When cubic perovskite BaNbO3 (space group Pm-3m) is calculated with r²SCAN+rVV10, the N(E) within ~0.2 eV of E_F is 0.252 states/eV per atom.
We ran RPA@r²SCAN on rhombohedral Al4CuCo2 (space group R-3m, No. 166) and found that its formation enthalpy is -0.3 eV per atom.
We ran HSE06 on tetragonal Au4HfSc5 (space group P4/mmm, No. 123) and found that its average volume per atom is 20 Å3/atom.
We ran HSE06 on cubic Ag3Pt (space group Pm-3m, No. 221) and found that its average volume per atom is 17 Å3/atom.
When Li4CoSn2S7 (space group C2) is calculated with WC (remark: doubtful: it includes the strain energy of another functional's geometry), the formation enthalpy is -0.8 eV per atom.
When tetragonal Al5Co4Mn (space group P4/mmm, No. 123) (fixed MnCo4Ga5 cell) is calculated with AM05, the N(E) within ~0.2 eV of E_F is 0.428 states/eV per atom, the spin polarization P close to the Fermi level is 3.24 % and the largest single-site spin moment (m_max) is 2.212 Bohr magnetons.
We ran r2SCAN on orthorhombic MoTi4GeSi2 (space group Imm2, No. 44) and found that its average volume per atom is 15 Å3/atom.
We ran HSE06 on monoclinic CrTiP8 (space group C2, No. 5) and found that its magnetic moment per atom is 0.2 μ_B/atom.
When tetragonal PoCl2 (space group P4/mmm, No. 123) (Pmmm initial structure) is calculated with PBEsol, the second-order elastic constant C44 is -5.32 GPa and the relative energy vs. the P4/mmm polymorph is 0.97 meV per atom.
We ran PET-OMat-S (machine-learned potential) on BaSmGe2 (space group Cmcm) and found that its formation enthalpy is -0.7 eV per atom.
We ran EAM (force field) on tetragonal Co4Ag (space group I4/m, No. 87) (-1.5% (001) biaxial strain) and found that its E(ε) − E(0) is 1.716 meV per atom and its mean in-plane stress (negative in compression) is -1.532 GPa.
We ran PBEsol on cubic NiNb7 (space group Im-3m, No. 229) (fixed V7Ni cell) and found that its incompressibility is 487 GPa.
When tetragonal Ga6PtSr (space group P4/mmm, No. 123) is calculated with MS-PBEl, the N(E) within ~0.2 eV of E_F is 0.311 states/eV per atom.
We ran r2SCAN on W4BC (space group P2/c) and found that its a is 4.722 angstrom, its unit cell dimension b is 6.123 angstrom, its cell parameter along the c axis is 5.295 angstrom, its crystal density is 16.45 g/cc, its average nearest-neighbor distance ⟨d_NN⟩ is 2.123 angstrom and its β (conventional cell) is 90.03 °.
When In2S3 (space group Pnma) is calculated with r²SCAN+D3(BJ), the average volume per atom is 25 Å3/atom. Experiment gives In2S3 (R-3c) a volume of 21.83 Å³/atom (diffraction).
When rhombohedral ordered Mg0.5Cd0.5CO3 (space group R-3, No. 148) (fixed MgFeC2O6 cell) is calculated with HSE06, the calculated band-gap energy is 6.2 eV.